Calculated properties

Co1 Ir2 Pt1 Si4 [#6]; DFT-PBEsol; enthalpy of formation -0.72 eV atom⁻¹
CsCa4AsO3 [P-6m2]; DFT (r2SCAN); reciprocal of the direction-averaged inverse hole effective mass 2.128 m_e
Ag3 Ge2 In2 [#12]; DFT (LDA) (remark: doubtful: it relaxed to a cell whose proportions differ from the given one's by over 8%; without LO-TO splitting); highest optical phonon frequency at Γ 176 cm⁻¹
IrCo3Si8 [Cmmm]; DFT (LDA); volume 12.9 A^3/atom
Cd6 Hg1 Te7 [#160]; PET-OMat-S (machine-learned potential); lowest zone-center optical phonon frequency (negative if imaginary) 14.61 cm⁻¹
Ba2SnO4 (dibarium stannate) [#139]; DFT-PBE; calculated energy band gap 2.42 eV
Ba2 Sb1 [#139], sheared by +5.4% between the [110] and [001] axes; DFT-PBE; density of states within about 0.2 eV of the Fermi energy 0.593 states/eV per atom; strain energy 4.590 meV/atom; shear stress σs 0.634 GPa
S (elemental sulfur) [#154]; DFT-PBE (remark: doubtful); volume 34.0 A^3/atom [observed: S (Fddd): volume = 25.52 Å³/atom (diffraction)]
Mn1 Nb1 O4 [#65]; PET-OMat-S (machine-learned potential) (remark: not the ground state); lowest zone-center optical phonon frequency (negative if imaginary) -61.53 cm⁻¹
SrPbZrTiO6 [I-4]; hybrid DFT (HSE06); calculated min. direct gap 3.931 eV
rhombohedral LaAlO3 [R-3c], +0.8% biaxial strain in the (0001) plane; DFT-PBE; calculated energy band gap 4.07 eV [observed: unstrained LaAlO3 (R-3c): band gap = 5.6 eV (single crystal, optical measurement)]
VMoC [P3m1], +0.5% biaxial strain in the (11-20) plane; DFT (r2SCAN); volume 11.7 A^3/atom
rock-salt CsBr [Fm-3m]; DFT-PBEsol (remark: without LO-TO splitting); highest optical phonon frequency at Γ 72 cm⁻¹ [observed: CsBr (Pm-3m): highest zone-centre phonon = 76.39 cm⁻¹ (measured phonon dispersion)]
Al6 As2 P1 Sb3 [#156]; DFT (r2SCAN); lowest zone-center optical phonon frequency (negative if imaginary) 38.91 cm⁻¹
Au1 Ga1 V2 [#123]; revPBE (remark: doubtful); volume 15.0 A^3/atom
anatase (titanium(IV) oxide); DFT (r2SCAN); calculated min. direct gap 2.892 eV [observed: smallest direct gap = 3.5 eV (anatase)]
Ba1 Cd1 [#221]; DFT-PBE; enthalpy of formation -0.32 eV atom⁻¹
Mo1 Se4 W1 [#187], biaxial ε∥ = -1%, (0001) plane; PET-MAD-S 1.6+D3(BJ) (machine-learned potential); strain energy 2.715 meV/atom; half-trace of the in-plane stress tensor (compression negative) -2.130 GPa
C3 Si5 [#15]; PW91; CBM effective mass 0.29 m_e
Ge2 Si1 [#31], -3% strain applied along the [001] axis; DFT (LDA) (remark: doubtful); strain energy 6.268 meV/atom
Cd3ZnS4 [P3m1]; MACE-MPA-0 (machine-learned potential); volume 24.7 A^3/atom
Hg2 Mg1 S4 Zn1 [#156], P3m1 configuration, 40% heteroatomic pairs; GLLB-SC; calculated energy band gap 1.62 eV
Ga2 In1 O6 Sc1 [#146], biaxial ε∥ = +1.5%, (0001) plane; DFT-PBEsol; calculated energy band gap 2.67 eV
ZnCdNb2O7 [Imma]; DFT-PBE; calculated min. direct gap 2.201 eV
Hg1 O3 Si1 [#12], at 6 GPa; PBE0@PBE; calculated min. direct gap 2.760 eV
MnSi2 (manganese disilicide) [#139]; DFT (LDA); B0 209 GPa
Zr2Sn2TeS3Se4, sheet; DFT-PBEsol (remark: doubtful); ionization energy 5.91 eV
Al4 P3 Sb1 [#215]; AM05; volume 22.5 A^3/atom
Si2GeC [P-4m2]; DFT (LDA); density of states within about 0.2 eV of the Fermi energy 0.214 states/eV per atom; Fermi velocity averaged over the Fermi surface 5.208 10⁵ m/s
Mo1 S3 Se1 Sn1 [#156]; PBE+D3(BJ); enthalpy of formation -0.49 eV atom⁻¹
Co1 Pt2 Si6 [#139]; SevenNet-l3i5 (machine-learned potential); volume 14.8 A^3/atom
B3 zinc monoxide, -4.5% equibiaxial strain in (110), other strain components zero; DFT (LDA) (remark: without LO-TO splitting); highest optical phonon frequency at Γ 531 cm⁻¹ [observed: ZnO (P63mc): highest zone-centre phonon = 552 cm⁻¹ (the silent B1 mode, at 10 K, by inelastic neutron scattering, on a single crystal)]